DFT results

LiNbO3-type SnZnO₃ was studied in HSE06 (on a learned potential's structures, which DFT didn't relax again where its forces were small, with any size correction from that potential's own relaxations, and in HSE06's lattice) (remark: here with no correction for the supercell's size), where its Em(V_O) for 3D percolation (HSE06) equals 0.95 eV.

Within r2SCAN meta-GGA, monoclinic lanthanum cobalt nitride LaCoN₃ [#12] is found to have an elongation ratio of the Wulff shape of 1.51, a flatness of the minimum-surface-energy crystal shape of 1.06, a relative area of the most exposed facet family in the Wulff construction of 45 %, an area-averaged γ of the equilibrium crystal shape (ECS) of 0.59 J/m², a formation energy of a 5-nanometer particle of -0.525 eV/atom and a Wulff shape sphericity Ψ of 0.85.

Within r2SCAN+rVV10, monoclinic Ga₃₁MoSb₈As₂₄ [#8] is found to have a formation energy per atom of -0.31 eV/atom.

orthorhombic holmium nickel silicide Ho₃NiSi₂ [#62] was studied in r2SCAN meta-GGA, where its V/N equals 21.3 Å3/atom.

Within r2SCAN+rVV10, orthorhombic Hf-Zr-Rh compound HfZr₂Rh₃(311) [#63] is found to have a surface energy per unit area of 2.01 J/m².

rhombohedral Ta-V-Os compound Ta₂V₃Os [#166] was studied in r2SCAN meta-GGA, where its density ρ equals 12.92 g/cm³, its decomposition energy (negative if stable) equals -60 meV atom⁻¹, its cohesive energy per atom equals 6.71 eV/atom and its N(EF) equals 0.62 per eV per atom.

Within r2SCAN meta-GGA, orthorhombic Sr-Ca-Ag compound SrCa₃Ag₄ [#25] is found to have a bulk modulus B of 36 GPa.

Within HSE06 hybrid DFT, orthorhombic La₃SbO₇ [#63] is found to have a calculated minimum direct band gap of 5.05 eV, a calculated SOC-corrected band gap of 4.71 eV, a density ρ of 6.56 g/cm³ and a decomposition energy (negative if stable) of -60 meV atom⁻¹.

PbSb2O6-type CaSb₂O₆ [#162] was studied in r2SCAN meta-GGA, where its clamped-ion permittivity ε∞ computed with the r2SCAN functional equals 3.36.

Within HSE06 hybrid DFT, monoclinic strontium copper palladium oxide Sr₇Cu₈PdO₁₆ [#12] (remark: the magnetic order is undecided) is found to have a maximum local magnetic moment of 1.32 μB, a spontaneous magnetization of 0.06 T and an energy by which FM order is favored over the best competing order of -162 meV per magnetic atom.

Within r2SCAN meta-GGA, orthorhombic gadolinium nickel silicide Gd₃NiSi₂ [#62] is found to have a calculated band gap of 0.00 eV.

Within r2SCAN meta-GGA, the silicon interstitial in tetragonal magnesium platinum boride Mg₂Pt₆B [#123] is found to have a binding energy of a single interstitial Si atom of 0.80 eV, a volume change on inserting one Si atom of 29.6 Å3 and a difference in total cell magnetic moment (with minus without one interstitial Si atom) of 0.00 μB.

rhombohedral Fe-Al compound Fe₈Al(101̄1) [#148] (slab: large) was studied in r2SCAN meta-GGA, where its hydrogen adsorption energy calculated with the r²SCAN functional equals -0.72 eV, its nitrogen adsorption energy calculated with the r²SCAN functional equals -1.22 eV and its difference in adsorption energies (H minus N) at the r²SCAN level equals 0.498 eV.

The (001) surface of BaMgSi [P4/nmm] was studied in r2SCAN meta-GGA, where its surface energy per unit area equals 0.29 J/m².

Within r2SCAN meta-GGA, a neutral oxygen vacancy defect in cubic lanthanum copper ruthenium oxide LaCu₃Ru₄O₁₂ [#204] (under oxygen-rich conditions) is found to have an E_form of 3.67 eV.

Interstitial N in ScO [Pmmn] was studied in r2SCAN meta-GGA, where its binding energy of a single interstitial N atom equals 3.09 eV, its volume change on inserting one N atom equals 4.6 Å3 and its difference in total cell magnetic moment (with minus without one interstitial N atom) equals 0.00 μB.

Within r2SCAN with spin-orbit coupling, tetragonal silver zinc tin telluride Ag₂ZnSnTe₄ [#82] is found to have a signed inversion gap at the r2SCAN level (positive if normal, negative if inverted) of 0.27 eV.

cubic nickel hafnium germanide Ni₂HfGe [#225] was studied in r2SCAN meta-GGA, where its bulk modulus B equals 183 GPa.

tetragonal Fe-Os compound Fe₁₁Os₅ [#123] was studied in r2SCAN meta-GGA, where its shear modulus equals 119 GPa and its Young's modulus of elasticity equals 305 GPa.

V36Rh17SiC18 [P-6m2] (element: Si) was studied in a learned potential, harmonic, on a structure that the potential relaxed and DFT didn't, where its lowest Γ-point optical phonon frequency from a machine-learned potential (negative if imaginary) equals 80 cm⁻¹, its maximum phonon frequency at Γ from a machine-learned interatomic potential (no NAC) equals 748 cm⁻¹, its lowest vibrational wavenumber among modes that double the unit cell (machine-learned force field, negative when imaginary) equals 42 cm⁻¹, its wavenumber of the largest imaginary mode from a machine-learned force field (written as negative, 0 if absent) equals 0 cm⁻¹, its highest phonon wavenumber calculated with a machine-learning force field equals 756 cm⁻¹ and its average vibrational frequency calculated with a machine-learned force field equals 349 cm⁻¹.

Within r2SCAN meta-GGA, hexagonal barium silver arsenide BaAgAs(101̄3) [#194] is found to have a surface energy per unit area of 0.71 J/m².

Within a hydrogen-like model (on r2SCAN+rVV10's band mass), interstitial H in Ag2CdSnSe2S2 [C2] (remark: a hydrogen-like estimate) is found to have an EC − ED (HSE06) of 0.01 eV and a distance of the deepest charge transition level from the closer band edge, calculated with HSE06 of 0.01 eV.

Within r2SCAN meta-GGA, orthorhombic Zr-Ga-Al compound Zr₃Ga₃Al [#63] is found to have a net spin moment of 0.00 μB per atom.

Within r2SCAN+rVV10, tetragonal Th-Pt compound ThPt₂ [#139] is found to have a bulk modulus B of 166 GPa.

Within r2SCAN meta-GGA, rhombohedral AlBiO₃ [#161] is found to have a shallow-acceptor binding energy (hydrogenic effective-mass model) of 26.1 meV, an acceptor Bohr radius of 5.5 Å, a hydrogenic donor ionization energy ED of 2.8 meV, an effective Bohr radius of a hydrogenic donor of 52.5 Å and a static dielectric constant for point-charge screening of 50.1.

Within r2SCAN+rVV10, the (010) surface of Mg3TeSe2 [Cc] is found to have an ionization potential of 6.35 eV.

tetragonal iridium zinc silicide Ir₄Zn₃Si(001) [#139] was studied in r2SCAN meta-GGA, where its surface energy per unit area equals 2.30 J/m².

Within HSE06 hybrid DFT, monoclinic TeSe₄ [#9] is found to have a calculated minimum direct band gap of 1.31 eV. Experiment gives Te0.2Se0.8 (alloy, P3121) a band gap of 1.53 eV (film, transmittance and reflectance).

Within HSE06 hybrid DFT, rhombohedral barium tantalum vanadium oxide BaTa₂V₂O₁₁ [#166] is found to have a V/N of 15.7 Å3/atom.

Within r2SCAN+U, scaled to measurement, tetragonal zinc beryllium oxide ZnBeO₂ [#122] is found to have a photoluminescence (PL) emission energy of divalent manganese from r2SCAN with a Hubbard U correction of 2.17 eV.

Within r2SCAN meta-GGA, HfTiO4 [P21212] is found to have a density ρ of 7.15 g/cm³, a decomposition energy (negative if stable) of 44 meV atom⁻¹ and a cohesive energy per atom of 7.25 eV/atom. Experiment gives HfTiO4 (Pbcn) a density of 7.21 g/cm³.

chalcopyrite AlLiTe₂ was studied in optB86b-vdW, where its V/N equals 29.9 Å3/atom.